{"compound": "Cl₄Se", "space_group": "#15", "method": "revTPSS", "remark": "it relaxed far from the starting structure", "cell volume per atom [Å³/atom]": 42.1, "experiment": "volume 27.18 Å³/atom (diffraction)"}
{"compound": "Ga₂GeNa₂S₆", "space_group": "#43", "method": "r2SCAN+D3", "cell volume per atom [Å³/atom]": 23.1, "experiment": "volume 23.31 Å³/atom (293 K, diffraction)"}
{"compound": "Cu₃KS₂", "space_group": "#12", "method": "AM05", "cell volume per atom [Å³/atom]": 17.4, "experiment": "volume 18.23 Å³/atom (diffraction)"}
{"compound": "GaP", "method": "PET-OMATPES (a learned potential that was trained on r2SCAN), at its own relaxed structure and not DFT's", "cell volume per atom [Å³/atom]": 20.2, "experiment": "volume 20.24 Å³/atom (diffraction)"}
{"compound": "CaGeO3 perovskite", "space_group": "Pnma", "method": "r2SCAN0", "cell volume per atom [Å³/atom]": 10.1, "experiment": "volume 10.32 Å³/atom (diffraction)"}
{"compound": "MgO₅Te₂", "space_group": "#60", "method": "B3LYP", "cell volume per atom [Å³/atom]": 15.2, "experiment": "volume 14.44 Å³/atom (295 K, diffraction)"}
{"compound": "Y2Mo4O15", "space_group": "P21/c", "method": "optB86b-vdW", "cell volume per atom [Å³/atom]": 15.8, "experiment": "volume 15.79 Å³/atom (293 K, diffraction)"}
{"compound": "I₅LaO₁₆V", "space_group": "#14", "method": "vdW-DF2", "cell volume per atom [Å³/atom]": 16.7, "experiment": "volume 15.52 Å³/atom (293 K, diffraction)"}
{"compound": "Na₂O₁₃Ti₆", "space_group": "#12", "method": "PBE0", "cell volume per atom [Å³/atom]": 12.1, "experiment": "volume 12.20 Å³/atom (diffraction)"}
{"compound": "antimonselite (Sb₂Se₃)", "method": "RPBE", "remark": "it relaxed far from the starting structure", "cell volume per atom [Å³/atom]": 39.5, "experiment": "volume 26.92 Å³/atom (diffraction)"}
{"compound": "B19 TiPd", "space_group": "Pmma", "method": "r2SCAN-L", "cell volume per atom [Å³/atom]": 15.7, "experiment": "TiPd (Pm-3m): volume 16.08 Å³/atom (diffraction)"}
{"compound": "eta-Ni₃Ti", "space_group": "#194", "method": "PBEsol", "cell volume per atom [Å³/atom]": 11.3, "experiment": "volume 11.67 Å³/atom (diffraction)"}
{"compound": "alpha-Tb", "method": "r²SCAN", "cell volume per atom [Å³/atom]": 32.9, "experiment": "volume 32.13 Å³/atom (diffraction)"}
{"compound": "MnO₃Si", "space_group": "#14", "method": "revPBE+D3", "remark": "D3 may have made this false", "cell volume per atom [Å³/atom]": 11.2, "experiment": "volume 11.39 Å³/atom (diffraction)"}
{"compound": "BaCrO4", "space_group": "Pnma", "method": "PBE+U", "cell volume per atom [Å³/atom]": 16.0, "experiment": "volume 15.38 Å³/atom (diffraction)"}
{"compound": "beta-BFe", "method": "r2SCAN+D4", "cell volume per atom [Å³/atom]": 8.0, "experiment": "volume 8.23 Å³/atom (300 K, diffraction)"}
{"compound": "FeKO₂", "space_group": "#61", "method": "PBE", "cell volume per atom [Å³/atom]": 16.0, "experiment": "volume 15.55 Å³/atom (diffraction)"}
{"compound": "InNaSe₂", "space_group": "#166", "method": "HSEsol", "cell volume per atom [Å³/atom]": 23.4, "experiment": "volume 23.79 Å³/atom (diffraction)"}
{"compound": "zinc-blende CdSe", "space_group": "F-43m", "method": "SCAN", "cell volume per atom [Å³/atom]": 28.6, "experiment": "CdSe (P63mc): volume 28.05 Å³/atom (diffraction)"}
{"compound": "trippkeite (As₂CuO₄)", "method": "r²SCAN", "cell volume per atom [Å³/atom]": 15.0, "experiment": "volume 14.69 Å³/atom (diffraction)"}
{"compound": "rock-salt CaSe", "method": "r2SCAN-L", "cell volume per atom [Å³/atom]": 25.8}
{"compound": "B₃Cd₄LuO₁₀", "space_group": "#8", "method": "r²SCAN", "cell volume per atom [Å³/atom]": 11.7, "experiment": "volume 11.77 Å³/atom (293 K, diffraction)"}
{"compound": "Cs₂Ge₃Te₈Zn", "space_group": "#19", "method": "LDA", "cell volume per atom [Å³/atom]": 33.2, "experiment": "volume 35.86 Å³/atom (293 K, diffraction)"}
{"compound": "MoF5", "space_group": "C2/m", "method": "PBEsol", "remark": "it relaxed far from the starting structure", "cell volume per atom [Å³/atom]": 19.0, "experiment": "volume 14.65 Å³/atom (diffraction)"}
{"compound": "α-As₂Cd₃", "space_group": "#142", "method": "r²SCAN", "cell volume per atom [Å³/atom]": 25.9, "experiment": "volume 25.36 Å³/atom (100 K, diffraction)"}
{"compound": "L12 FeNi3", "space_group": "Pm-3m", "method": "PBEsol", "cell volume per atom [Å³/atom]": 10.6, "experiment": "volume 11.14 Å³/atom (diffraction)"}
{"compound": "hexagonal GaMnPt", "method": "BEEF-vdW", "cell volume per atom [Å³/atom]": 15.6, "experiment": "volume 15.08 Å³/atom (diffraction)"}
{"compound": "C15 LuRh2", "space_group": "Fd-3m", "method": "LAK", "cell volume per atom [Å³/atom]": 17.8, "experiment": "volume 16.99 Å³/atom (diffraction)"}
{"compound": "CdI2-type I₂Mg", "space_group": "#164", "method": "MACE-MPA-0 (a learned potential that was trained on PBE), at its own relaxed structure and not DFT's", "cell volume per atom [Å³/atom]": 43.6, "experiment": "volume 34.18 Å³/atom (150 K, diffraction)"}
{"compound": "Ag₂O₄W", "space_group": "#34", "method": "r2SCANh", "cell volume per atom [Å³/atom]": 13.7}
{"compound": "B11 AgZr", "space_group": "#129", "method": "HSEsol", "cell volume per atom [Å³/atom]": 19.5, "experiment": "volume 19.85 Å³/atom (diffraction)"}
{"compound": "zinc-blende SZn", "method": "PBE0", "cell volume per atom [Å³/atom]": 19.9, "experiment": "volume 19.09 Å³/atom (diffraction)"}